We ran TPSS on RuIrCo (Pmm2, no. 25) (remark: doubtful) and found that its cell volume per atom is 13 Å^3/atom.

We ran MS2 on CaB2Se4 (I4/m, no. 87) and found that its cell volume per atom is 22 Å^3/atom.

We ran MS2 on PtLi7 (Fm-3m, no. 225) and found that its cell volume per atom is 15 Å^3/atom.

We ran PET-OMAD-S (machine-learned potential) on CdMgSTe (I-4m2) and found that its cell volume per atom is 23 Å^3/atom.

We ran PET-OMat-S (machine-learned potential) on Ag2NiSn (P4/nmm, no. 129) and found that its cell volume per atom is 17 Å^3/atom.

We ran SevenNet-l3i5 (machine-learned potential) on NbCoSi (R-3m, no. 166) and found that its cell volume per atom is 15 Å^3/atom.

When V4Mo3Co (P4/mmm, no. 123) is calculated with DFT-LDA (remark: doubtful), the cell volume per atom is 13 Å^3/atom.

We ran revTPSS on CaAu4Sn (F-43m, no. 216) and found that its cell volume per atom is 20 Å^3/atom.

We ran SevenNet-l3i5 (machine-learned potential) on ScPb2TaO6 (P4/mbm) and found that its cell volume per atom is 14 Å^3/atom.

When ZnTiBr6 (Fm-3m, no. 225) is calculated with PET-MAD-S 1.6 (machine-learned potential), the cell volume per atom is 33 Å^3/atom.

We ran DFT (PBEsol) on MoTiSiC3 (P3m1, no. 156) and found that its cell volume per atom is 12 Å^3/atom.

We ran r2SCAN meta-GGA on TaMo3 (Immm, no. 71) (-2% uniaxial strain along [001]) and found that its cell volume per atom is 16 Å^3/atom.

We ran HSE06 hybrid DFT on Pt2Ni3Pb4 (P3m1, no. 156) (-2.25% biaxial strain in the (0001) plane) and found that its cell volume per atom is 18 Å^3/atom.

When Sn2BiTeSe3 (C2, no. 5) is calculated with DFT (PBEsol), the cell volume per atom is 29 Å^3/atom.

When Sc2AsBi (P4/mmm, no. 123) is calculated with MACE-MPA-0 (machine-learned potential), the cell volume per atom is 24 Å^3/atom.

Measurements on unstrained Na4HgP2 (R-3m) find a volume of 26.32 Å³/atom (diffraction). When Na4HgP2 (R-3m, no. 166) (+1.5% uniaxial strain along [0001]) is calculated with DFT (PBEsol), the cell volume per atom is 26 Å^3/atom.